Computed values

Within r2SCAN meta-GGA, HfTi₄Mn (C2/m, monoclinic) (-3.6% biaxial strain parallel to (001)) is found to have a volume of 15.9 Å³ per atom.
NbPt₃ (Pm3̄m, cubic) (+1% biaxial strain parallel to (001)) was studied in DFT (PBEsol), where its volume equals 15.5 Å³ per atom. As measured, unstrained NbPt3 (P21/m) has a volume of 15.35 Å³/atom (diffraction).
Within r2SCAN meta-GGA, BaSr₂As₂ (P3̄m1, trigonal) is found to have a volume of 36.5 Å³ per atom.
TiSnTe₄ (P3m1, trigonal) was studied in rVV10, where its volume equals 31.2 Å³ per atom.
InGa₂BAs₄ (Cm, monoclinic) was studied in r2SCAN+D3(BJ)-ATM+SOC, where its volume equals 21.4 Å³ per atom.
Within HSE06 hybrid DFT, zinc-blende ZnS (F-43m) (+1.6% biaxial strain in the (110) plane) is found to have a volume of 20.3 Å³ per atom. Measurements on unstrained ZnS (F-43m) find a volume of 19.09 Å³/atom (diffraction).
Within HSE06 hybrid DFT, In2GaAsP2 (I-4m2) is found to have a volume of 24.7 Å³ per atom.
Within r2SCAN meta-GGA, CaMgPH (P4/nmm, tetragonal) is found to have a volume of 17.5 Å³ per atom.
Within TM, ZrTaGa (P4/nmm, tetragonal) is found to have a volume of 18.7 Å³ per atom.
Within BLYP, NbW₂Mo (F4̄3m, cubic) is found to have a volume of 17.1 Å³ per atom.
Ag₃Pt₅ (Amm2, orthorhombic) was studied in r2SCAN meta-GGA, where its volume equals 16.0 Å³ per atom.
Au₂HgGeS₂Te₂ (C2, monoclinic) was studied in HSE06 hybrid DFT, where its volume equals 29.7 Å³ per atom.
YGaAl₃N₅ (Imm2, orthorhombic) was studied in r2SCAN meta-GGA, where its volume equals 11.9 Å³ per atom.
Within r2SCAN meta-GGA, Co₂Al₂Si (P3̄m1, trigonal) is found to have a volume of 12.7 Å³ per atom.
Within HSE06 hybrid DFT, RbPBr₆ (C2/m, monoclinic) is found to have a volume of 37.5 Å³ per atom.
Li2SiS3 (Cc) was studied in r2SCAN meta-GGA, where its volume equals 19.5 Å³ per atom.
KCuO (I4/mmm, tetragonal) was studied in HISS, where its volume equals 19.8 Å³ per atom. When it is measured, the volume is 19.82 Å³/atom (diffraction).
Within DFT (PBEsol), SrTl₂Sb₂ (R3̄m, rhombohedral) is found to have a volume of 34.9 Å³ per atom.
Within MACE-MPA-0 (machine-learned potential), B31 nickel monosilicide (uniaxial strain ∥ [010]: +0.75%) is found to have a volume of 12.1 Å³ per atom. Experimentally, unstrained NiSi (Pnma) has a volume of 12.10 Å³/atom (diffraction).
VCoGe (P63/mmc) was studied in AM05, where its volume equals 12.1 Å³ per atom.
Within r2SCAN meta-GGA, monoclinic copper germanium sulphide (+0.5% biaxial strain parallel to (010)) is found to have a volume of 18.4 Å³ per atom.
zinc metal (C2/m, monoclinic) was studied in DFT (PBEsol), where its volume equals 14.2 Å³ per atom. Experimentally, Zn (P63/mmc) has a volume of 15.21 Å³/atom (diffraction).
Within r2SCAN+D3(BJ), GaAl₃P₃As (Pm, monoclinic) is found to have a volume of 20.8 Å³ per atom.
Ti3Ge (Pm-3m) was studied in r2SCAN+rVV10, where its volume equals 15.8 Å³ per atom.
ScAgTe₂ (P3̄m1, trigonal) was studied in PET-OMat-S (machine-learned potential), where its volume equals 26.6 Å³ per atom.
Within SevenNet-l3i5 (machine-learned potential), MgZn₂Hg₃Se₄Te₂ (Cm, monoclinic) is found to have a volume of 29.7 Å³ per atom.
WRuCoIr (Pmmm, orthorhombic) was studied in PET-OMat-S (machine-learned potential), where its volume equals 13.6 Å³ per atom.
Ag₂GeSiTe₄ (Fmm2, orthorhombic) was studied in DFT (PBEsol), where its volume equals 29.6 Å³ per atom.
Within DFT (PBEsol), Cs₂LiTlCl₆ (Fm3̄m, cubic) is found to have a volume of 27.5 Å³ per atom.
Within HSE12, Y₂ZnGa (Amm2, orthorhombic) is found to have a volume of 23.8 Å³ per atom.
Within r2SCAN meta-GGA, TiNbMoAl5 (P4/mmm) is found to have a volume of 15.8 Å³ per atom.
Mg₃ZnO₄ (P6̄m2, hexagonal) (under an applied pressure of 6 GPa) was studied in DFT (PBEsol), where its volume equals 10.7 Å³ per atom.